Simulation summary

Task: estimate the r²SCANh result for Lu2Hf6O15 in P1 (no spin).
Answer: theoretical band gap 5.8 eV

Q: What does the learned potential PET-MAD, at its own relaxed structure and not DFT's give for RhPt8Pb in I4/mmm?
A: The volume in a learned potential, at its own relaxed structure is 15.94 Å³ per atom, the formation energy in a learned potential, at its own relaxed structures is -0.037 eV per atom and the energy above rivals in a learned potential, at its own relaxed structures is 50 meV per atom.

Q: What does HSE06 give for NaAcS2 in R-3m?
A: The theoretical least direct gap is 4.04 eV, the theoretical band gap with spin-orbit coupling is 3.68 eV, the density is 4.76 g/cm³ and the energy above competing phases is 7 meV/atom.

Q: What does PBEsol, at 300 K with vibrations give for Na2H(BH4) in Pmc21?
A: The volume at 300 K with vibrations by PBEsol is 12.39 Å³ per atom.

Task: estimate the r²SCAN result for Na4Ta5W4H12 in I4/mmm.
Answer: volume 11 Å³/atom

Q: What does r²SCAN+U give for MnFe2Sb3O12 in I41md?
A: The energy of formation is -1.7 eV/atom.

Task: estimate the r²SCAN+D4 result for 1T-PtS2 in P-3m1.
Answer: volume 19 Å³/atom
Measurements on PtS2 (P-3m1) find a volume of 18.26 Å³/atom (diffraction).

Task: estimate the PBEsol result for KFe2Se2 in I4/mmm.
Answer: density 5.46 g/cm³ and states at Fermi level 0.47 per eV per atom